First-principles data

Task: estimate the LAK result for Sc2InN3 in Immm ([010] axis strained uniaxially by -3%).
Answer: computed band gap 1.70 eV

Task: estimate the r2SCAN+D3(BJ) result for BaNa2S2 in P-3m1.
Answer: computed band gap 3.51 eV

Q: What does GGA-PBE give for Cu3TeS3Cl in R3m (biaxially strained by +1% in the (11-20) plane)?
A: The computed band gap is 0.68 eV.

Q: What does GFN1-xTB (tight binding) give for ordered W0.25Mo0.75S2 in Pmm2 (remark: doubtful: it relaxed to a cell whose proportions differ from the given one's by over 8%)?
A: The computed band gap is 1.03 eV.

Q: What does GLLB-SC give for Sr2PbMgNb2O9 in P-3m1 (P = 10 GPa) (remark: doubtful: the k-points may have missed a band edge, or a crossing of bands)?
A: The computed band gap is 5.33 eV.

Q: What does GGA-PBE give for cubic perovskite BaFeO3 (AFM, alternating (111) planes)?
A: The computed band gap is 0.00 eV.

Q: What does GW (G₀W₀@LDA) give for 2H-SiC?
A: The computed band gap is 3.21 eV.
As measured, it has a band gap of 3.2 eV (2H).

Q: What does PBE+D4 give for In3GaP4 in P-43m (-3% uniaxial strain along [111], other dimensions held)?
A: The computed band gap is 0.85 eV.
Experiment gives In0.75Ga0.25P (P63mc) a band gap of 1.6 eV (nanostructure, 10 K, photoluminescence assigned to band-to-band emission).

Q: What does TPSS give for Ti2GeO in Cmmm (lattice fixed to that of Ti2SnO)?
A: The computed band gap is 0.00 eV.

Task: estimate the r2SCAN+D3(BJ) result for CdSnO2 in P4mm (at 1 GPa).
Answer: computed band gap 0.54 eV

Task: estimate the r²SCAN result for Tl3AsSe3 in R3m.
Answer: computed band gap 1.00 eV
In the lab, it shows a band gap of 1.3 eV.

Q: What does PBEsol0 give for InAl2As3 in P3m1 (-3% equibiaxial strain in (0001), other strain components zero)?
A: The computed band gap is 2.11 eV.

Q: What does r²SCAN give for B2SbN in P-4m2?
A: The computed band gap is 0.00 eV.

Q: What does GGA-PBEsol give for InGa2AlO6 in R3?
A: The computed band gap is 2.61 eV.

Task: estimate the PBEsol0 result for ScInGa2O6 in R3.
Answer: computed band gap 5.16 eV

Q: What does HSE give for ordered Cd0.75Zn0.25Se in P3m1 ([11-20] axis strained uniaxially by +3%)?
A: The computed band gap is 1.64 eV.

Q: What does GGA-PBEsol give for Cs2CdSeSO6 in R-3m (R-3m order with 0% unlike pairs)?
A: The computed band gap is 3.10 eV.

Task: estimate the GW (G₀W₀@LDA) result for wurtzite ZnS in P6_3mc.
Answer: computed band gap 3.45 eV
Measurements on ZnS (P63mc) find a band gap of 3.91 eV (2H, 2 K, gap at Gamma).

Q: What does HSE06@PBE give for ordered SnBr0.5I1.5 in P3m1?
A: The computed band gap is 2.28 eV.

Q: What does GFN1-xTB (tight binding) give for GeSi5 in I-4m2 (biaxially strained by -2.25% in the (001) plane)?
A: The computed band gap is 0.28 eV.

Q: What does PBE+SOC give for ZrSi in Cmcm?
A: The computed band gap is 0.00 eV.
When ZrSi (B27, Pnma) is measured, the band gap is 0 eV (metallic, no gap).

Task: estimate the HSE06@PBE result for Sr3O2Se in P-3m1.
Answer: computed band gap 2.63 eV

Task: estimate the PBE0 result for InTe in P-6m2.
Answer: computed band gap 1.41 eV
When InTe (I4/mcm) is measured, the band gap is 0.22 eV (polycrystal, optical absorption).

Q: What does GGA-PBEsol give for Ge2Si3 in C2/m (+2.4% biaxial strain in the (001) plane, other dimensions held)?
A: The computed band gap is 0.30 eV.